Simulation summary

- trigonal Cu2ZnO3 (P-3m1): r²SCAN DOS near E_F (about ±0.2 eV) 0.702 states/eV per atom
- gamma TiAl, +1.5% biaxial strain in the (001) plane: PBEsol DOS near E_F (about ±0.2 eV) 0.912 states/eV per atom, mean Fermi velocity ⟨v_F⟩ 3.699 10⁵ m/s, Drude plasma energy ħω_p averaged over directions 4.832 eV, Drude ħω_p (ab-plane component) 5.000 eV, unscreened plasma frequency along c 4.479 eV, bulk resistivity × MFP, directional mean 8.825 10⁻¹⁶ Ω m²
- B2 CuZn, at 12 GPa: MACE-MPA-0 (machine-learned potential) volume per atom 12.0 Å3/atom [lab value: CuZn (Pm-3m) at ambient pressure: volume 12.77 Å³/atom (diffraction)]
- trigonal LaMg2Ge2 (P-3m1): MACE-MPA-0 (machine-learned potential) volume per atom 25.4 Å3/atom
- wurtzite CdS (P63mc): TASK electron effective mass m* 0.22 m_e [lab value: electron mass 0.21 m_e (wurtzite, 300 K)]
- tetragonal Zr2Ni (I4/mcm): PBEsol lattice parameter along the a axis 6.423 angstrom, unit cell dimension c 5.144 angstrom, ρ 7.546 g/cm^3, avg. NN distance r_NN 2.675 angstrom [lab value: a = 6.49, c = 5.27 Å (CuAl2 type), density 7.234 g/cm³ (single crystal, 293 K)]
- trigonal MgGeN2 (P3m1), -0.8% biaxial strain in the (0001) plane: LDA strain energy per atom 1.539 meV per atom, half-trace of the in-plane stress tensor (compression negative) -2.612 GPa
- D022 TaNi3 (I4/mmm): EAM (force field) elastic tensor component C44 108.9 GPa, isotropic Poisson ratio (VRH) 0.325, longitudinal wave speed c_L in a polycrystal 5.172 km s⁻¹, polycrystalline transverse sound velocity 2.632 km s⁻¹, Debye temperature from elastic constants 385.1 K
- cubic ZrPtGe (F-43m): PBEsol electron effective mass m* 1.10 m_e
- cubic K2Te (Fm-3m): PBE+D3(BJ) volume per atom 43.4 Å3/atom [lab value: volume 46.50 Å³/atom (diffraction)]
- cubic AlB3N4 (P-43m), +1.12% shear strain between [110] and [001]: GW (G₀W₀@PBE) computed smallest valence-to-conduction band gap at the same k-point 5.060 eV
- cubic Al4As3P (P-43m): PET-OMat-S+D3(BJ) (machine-learned potential) longitudinal wave speed c_L in a polycrystal 6.190 km s⁻¹, polycrystalline transverse sound velocity 3.465 km s⁻¹, Debye temperature from elastic constants 409.1 K
- hexagonal AgSb (P-6m2): PBEsol DOS near E_F (about ±0.2 eV) 0.395 states/eV per atom, mean Fermi velocity ⟨v_F⟩ 11.64 10⁵ m/s, Drude plasma energy ħω_p averaged over directions 8.390 eV, Drude ħω_p (ab-plane component) 8.963 eV, unscreened plasma frequency along c 7.107 eV, bulk resistivity × MFP, directional mean 8.830 10⁻¹⁶ Ω m²
- rock-salt NaBr, -1% biaxial strain in the (110) plane: PBEsol electron effective mass m* 0.31 m_e
- α-LiAlO2 (R-3m), +2.25% shear strain between [0001] and [1-100]: HSE06@PBE computed smallest valence-to-conduction band gap at the same k-point 8.345 eV
- zinc-blende ZnS (F-43m), +2.4% biaxial strain in the (001) plane: SevenNet-0 (machine-learned potential) strain energy per atom 6.206 meV per atom, half-trace of the in-plane stress tensor (compression negative) 2.010 GPa